Simulation summary

Crystal & Space group & System & expt. & Functional & Remark & Result \\
\hline
tetragonal HoPd2Si2(1 0 3) surface & I4/mmm & - & - & DFT (r2SCAN) & - & WF 4.2 eV \\
monoclinic KBiO2 & C2/c & - & - & r²SCAN+rVV10 & - & magnetic moment 0.0 μB/atom \\
B2 ScPt & Pm-3m & (110) surface & - & DFT-PBE & - & E_surf 1.1 J m-2 \\
tetragonal BaSc2Ti3Ru4 & P4/nmm & non-spin-polarized & - & DFT (r2SCAN) & - & E_form -0.6 eV per atom \\
LiAlS2 & P3m1 & - & - & r²SCAN+rVV10 & - & average volume per atom 20 A^3/atom \\
monoclinic Tb2W2Si2C & C2/m & - & - & DFT (r2SCAN) & - & mass density 10.14 g/cm³; formation energy with respect to competing phases -46 meV per atom; density of states at the Fermi level 0.25 per eV per atom \\
cubic Pa3Si(1 1 1) surface & Pm-3m & - & - & DFT-PBE & - & E_surf 1.4 J m-2 \\
VRh & P4/mmm & (101) surface & - & learned potential, on a structure that it relaxed and DFT didn't & - & hydrogen adatom adsorption energy Ead predicted by an ML potential on its own relaxed structure -0.84 eV; nitrogen adatom adsorption energy Ead predicted by an ML potential on its own relaxed structure -1.32 eV; hydrogen adsorption energy minus nitrogen adsorption energy with structures relaxed and evaluated by a machine-learning potential 0.47 eV \\
CaPb3 & Pm-3m & (110) surface & - & DFT-PBE & - & E_surf 0.5 J m-2 \\
rhombohedral KAc3P2Te2(0001) surface & R-3m & - & - & HSE06, with the vacuum from r²SCAN+rVV10 & - & IP (HSE06) 2.64 eV; HSE06 electron affinity 1.54 eV \\
hexagonal Pd9P(10-10) surface & P-62m & - & - & DFT (r2SCAN) & - & WF 4.6 eV \\
cubic Zn3Sb4O6F6 & I-43m & - & volume 14.14 Å³/atom (293 K, diffraction) & DFT (r2SCAN) & - & average volume per atom 14 A^3/atom \\
PrPO4 & P21/c & - & - & DFT (r2SCAN) & 4f moments left out & magnetic moment 0.0 μB/atom \\
beryllium-doped AlAs with a dopant concentration of 10^19.45 cm⁻³, annealed at 450 °C after growth at 900 °C, an anion share of 0.66 and a hydrogen partial pressure of 10^−1 bar & - & - & - & r²SCAN & - & log₁₀(p/cm⁻³) 19.45; supersaturation (μ − μ_sat) -0.284 eV \\
LiLa2CCl2 & P-3m1 & (0001) surface, another cut & - & DFT (r2SCAN) & - & E_surf 0.9 J m-2 \\
rhombohedral Ti8C5 & R-3m & He interstitial & - & DFT (r2SCAN) & - & Eb of one added He atom -2.53 eV; change in cell volume induced by one extra helium atom 4.7 Å^3; change in total magnetization of the cell upon insertion of one He atom 0.00 μB \\